[r2SCAN] NaLiMg2Al(PO4)3 (space group #45): electronic dielectric constant = 2.71, lowest optic-mode frequency ω_opt,min = 38 1/cm, highest Γ-point phonon frequency including LO–TO splitting = 1183 1/cm
[r2SCAN+rVV10] La3SnO2 (space group #139): bandwidth of hyperbolic dispersion = 0.00 eV, CIELAB chroma C*_ab = 8, L* colour parameter = 70, redness (a*) = 0.00, CIELAB b* = -8, lowest principal plasma energy = 2.08 eV
[r2SCAN] Tl5Fe8S10 (space group #87): D_calc = 6.13 g/cc, energy above the convex hull of competing phases = -11 meV atom⁻¹, E_coh = 3.90 eV per atom
[r2SCANh] La3SiN4F (space group #62): static dielectric constant κ = 28.4
[r2SCAN] Sc3AgN (space group #221): magnetic moment = 0.23 Bohr magnetons per atom
[PBEsol] SrC6F (space group #187): bulk resistivity at room temperature = 7.3 μΩ cm
[r2SCAN+rVV10] V2O5 (space group I4/mmm): mean atomic volume = 11.6 Å^3/atom; vs measured: V2O5 (Pmmn): volume 12.80 Å³/atom (292 K, diffraction)
[r2SCAN] In2GaAl2O6N (space group P63mc), temperature: 300: lattice contribution to the thermal conductivity at 300 K, maximized over direction (Boltzmann equation, r2SCAN functional) = 30.80 W/mK, κ_L (avg., isotopically pure, 300 K, r2SCAN-BTE) = 26.88 W/mK, 4-phonon to total scattering rate ratio for heat-carrying modes (phonon BTE, r2SCAN, 300 K) = 2.9 %, r2SCAN BTE mean free path Λ_50 at 50% thermal conductivity accumulation at 300 K = 98.0 nm, aa component of the lattice thermal conductivity tensor at 300 K (BTE with r2SCAN force constants) = 30.80 W/mK, lattice thermal conductivity along the b axis at 300 K (BTE, r2SCAN) = 30.80 W/mK
[HSE06] molybdenum dichloride dioxide (space group #155): calculated bandgap energy = 3.43 eV
[r2SCAN] BiMg2Sc3S8 (space group #166): D_calc = 3.39 g/cc, energy above the convex hull of competing phases = 21 meV atom⁻¹, E_coh = 4.68 eV per atom
[rev-vdW-DF2] TiSeS2 (space group #11): mean atomic volume = 19.2 Å^3/atom
[r2SCAN] SrSb2Te10 (space group C2221): magnetic moment = 0.00 Bohr magnetons per atom